Calculated properties

r2SCAN predicts that interstitial N (Nᵢ) in EuAl₃ (P6₃/mmc) has an E_b of one added N atom of 1.46 eV, a relaxation volume Ω_rel of an interstitial nitrogen atom of 3.2 Å3 and a ΔM_tot of the cell on adding one N atom of -0.14 μB.

a hybrid's calculation of manganese's light (HSE06 ΔSCF on r2SCAN+U's structure, scaled to measurement) predicts that CaBiOBr₂F (P4/nmm) has an E_em(Mn²⁺) of 2.14 eV.

r2SCAN+rVV10 gives the (103̄) surface plane of ZnBe₄Se₅ (C2) a surface formation energy of 0.7 J/m^2.

r2SCAN gives Co₄₇Si₂₃BH (Pm) a calculated electronic band gap of 0.0 eV.

r2SCAN+rVV10 predicts that Na₃ErI₆ (C2) has a cell volume per atom of 37 A^3/atom.

r2SCANh gives KBa₃₁Ti₇VN₃₂ (P1) a cell volume per atom of 21 A^3/atom.

r2SCAN predicts that BaRuO₃ (P6̄m2) has a cell volume per atom of 14 A^3/atom. Experimentally, BaRuO3 (R-3m) has a volume of 13.78 Å³/atom (diffraction).

r2SCAN+rVV10 predicts that defect chalcopyrite CdAl₂Te₄ has a K_0 of 33 GPa.

LDA gives Lu₂Sc₄WN₈ (C2/m) a heat of formation of -1.9 eV atom⁻¹.

HSE06 gives TaTe2I2 (C2/m) a calculated electronic band gap of 0.0 eV.

r2SCAN gives BaDyAgSe₃ (Cmcm) a K_0 of 48 GPa.

r2SCAN gives V6CN (P21/c) a cell volume per atom of 12 A^3/atom.